Calculated properties

Q: What does r²SCAN+D3(BJ) give for krypton (Fm-3m) (under an applied pressure of 4 GPa)?
A: The effective mass of electrons is 0.37 mₑ.
Measurements on Kr (solid, Fm-3m) at ambient pressure find an electron mass of 0.5 m_e (from Wannier series of methyl iodide impurity, impurity absorption spectra).

Q: What does SOGGA11 give for wurtzite zinc monoselenide (P6<sub>3</sub>mc)?
A: The effective mass of electrons is 0.14 mₑ.
When ZnSe (F-43m) is measured, the electron mass is 0.13 m_e.

Q: What does rev-vdW-DF2 give for SbNSe (P2<sub>1</sub>/c) (-1% isotropic strain within the (001) plane)?
A: The effective mass of electrons is 0.69 mₑ.

Task: estimate the DFT (LDA) result for hexagonal lithium iodate.
Answer: effective mass of electrons 0.58 mₑ

Task: estimate the DFT (LDA) result for C<sub>7</sub>H<sub>5</sub>IO<sub>2</sub> (P2<sub>1</sub>) (under an applied pressure of 4.5 GPa).
Answer: effective mass of electrons 1.75 mₑ

Task: estimate the DFT-PBEsol result for KAgO<sub>2</sub> (Pmmm) ((001) plane strained biaxially by -3%, remaining dimensions unchanged).
Answer: effective mass of electrons 0.67 mₑ

Task: estimate the SCAN result for Ag<sub>2</sub>MgSiO<sub>4</sub> (I-4).
Answer: effective mass of electrons 0.38 mₑ

Q: What does DFT (r2SCAN) give for Cu2HgGeS2Se2 (Fmm2) (remark: doubtful: the gap is so narrow that the bands may be inverted)?
A: The effective mass of electrons is 0.07 mₑ.

Task: estimate the r²SCAN+D3(BJ)-ATM result for C3H9ISn (P21/m) (remark: doubtful).
Answer: effective mass of electrons 0.86 mₑ

Q: What does HSE06+D3 give for C<sub>4</sub>H<sub>10</sub>Cl<sub>2</sub>N<sub>10</sub>Zn (C2/c) (+2.4% isotropic strain within the (001) plane) (remark: doubtful: two programs disagree under rVV10)?
A: The effective mass of electrons is 7.82 mₑ.

Q: What does rMGGAC give for Bi<sub>2</sub>CN<sub>2</sub>O<sub>2</sub> (P-3m1)?
A: The effective mass of electrons is 0.70 mₑ.

Q: What does DFT (LDA) give for Sc<sub>2</sub>GaF<sub>9</sub> (P-3m1) (-2.4% [0001] uniaxial strain) (remark: doubtful)?
A: The effective mass of electrons is 4.09 mₑ.

Q: What does optPBE-vdW give for BaHfNb<sub>2</sub>O<sub>8</sub> (P-3m1)?
A: The effective mass of electrons is 1.02 mₑ.

Task: estimate the TPSS result for CdH12TeO9 (R3) (at 3 GPa) (remark: doubtful).
Answer: effective mass of electrons 1.87 mₑ

Q: What does DFT (LDA) give for WMo<sub>2</sub>Se<sub>4</sub>Te<sub>2</sub> (P3m1)?
A: The effective mass of electrons is 0.70 mₑ.

Task: estimate the DFT-PBEsol result for Cs<sub>3</sub>Au<sub>2</sub>I (P4/mmm).
Answer: effective mass of electrons 0.34 mₑ

Task: estimate the hybrid DFT (HSE06) result for LiCd<sub>2</sub>GaS<sub>4</sub> (I-4).
Answer: effective mass of electrons 0.23 mₑ

Task: estimate the HSE12s result for MgAg<sub>2</sub>HfSe<sub>4</sub> (I-4).
Answer: effective mass of electrons 0.44 mₑ

Task: estimate the BEEF-vdW result for Ca<sub>2</sub>CdSeO<sub>6</sub> (Fm-3m).
Answer: effective mass of electrons 0.22 mₑ

Q: What does LDA+SOC give for beryllium dibromide (Ibam)?
A: The effective mass of electrons is 0.32 mₑ.

Task: estimate the DFT-PBEsol result for BaCaSbBr (R-3m).
Answer: effective mass of electrons 0.64 mₑ

Q: What does DFT-PBEsol give for RbKH<sub>2</sub>S<sub>2</sub>O<sub>6</sub> (P1) (-3% [001] uniaxial strain)?
A: The effective mass of electrons is 1.30 mₑ.

Q: What does GLLB-SC give for Sc<sub>2</sub>S<sub>2</sub>Te (Immm)?
A: The effective mass of electrons is 0.68 mₑ.

Q: What does DFT (r2SCAN) give for Mg<sub>3</sub>TeSe<sub>2</sub> (Immm) (remark: doubtful)?
A: The effective mass of electrons is 0.28 mₑ.

Task: estimate the DFT-PBEsol result for HfZrTi2O8 (Cm).
Answer: effective mass of electrons 0.83 mₑ

Q: What does TASK give for Bi<sub>4</sub>P<sub>2</sub>Se<sub>3</sub> (P-3m1)?
A: The effective mass of electrons is 0.16 mₑ.

Task: estimate the DFT (LDA) result for C<sub>3</sub>H<sub>3</sub>BrN<sub>2</sub>O<sub>3</sub> (P2<sub>1</sub>/m) (-0.5% isotropic strain within the (001) plane).
Answer: effective mass of electrons 4.70 mₑ

Task: estimate the hybrid DFT (HSE06) result for LuTaN<sub>2</sub>O (P4mm) (under an applied pressure of 10 GPa).
Answer: effective mass of electrons 0.24 mₑ

Q: What does DFT (LDA) give for In<sub>2</sub>GaAlP<sub>4</sub> (R3m) (+1.6% isotropic strain within the (0001) plane)?
A: The effective mass of electrons is 0.10 mₑ.

Task: estimate the HSE06+D3 result for C<sub>8</sub>H<sub>6</sub>Te<sub>2</sub> (P2<sub>1</sub>/c) (under an applied pressure of 1.5 GPa) (remark: doubtful).
Answer: effective mass of electrons 1.65 mₑ

Q: What does SCAN give for Sr2AuBiO6 (C2/m)?
A: The effective mass of electrons is 0.67 mₑ.

Q: What does DFT-PBEsol give for ordered Hf<sub>0.75</sub>Zr<sub>0.25</sub>O<sub>2</sub> (P-1)?
A: The effective mass of electrons is 0.87 mₑ.